Calculations on K2NaVOF5 (I4mm) with r2SCAN yield a volume of 14 Å³ per atom.
With PBE, we obtain for LiNi2Cl6 (Fdd2) a volume of 21 Å³ per atom.
Calculations on triclinic Sc₄NiSb₄ (P1̄, #2) with r2SCAN yield a volume of 23 Å³ per atom.
Calculations on cubic Cs₂SiH₆ (Fm3̄m, #225) with r2SCAN yield a volume of 17 Å³ per atom.
Calculations on tetragonal lutetium oxide bromide (LuOBr) (P4/nmm, #129) with HSE06 yield a volume of 22 Å³ per atom. When it is measured, the volume is 19.73 Å³/atom (293 K, diffraction).
Calculations on rhombohedral GeAsTe (R3m, #160) with r2SCAN yield a volume of 26 Å³ per atom.
Calculations on rhombohedral ordered Cs₀.₅Na₁.₅ThF₆ (R3, #146) with r2SCAN yield a volume of 16 Å³ per atom.
Calculations on orthorhombic SbBrCl₂ (Pnma, #62) with r2SCAN+D4 yield a volume of 31 Å³ per atom.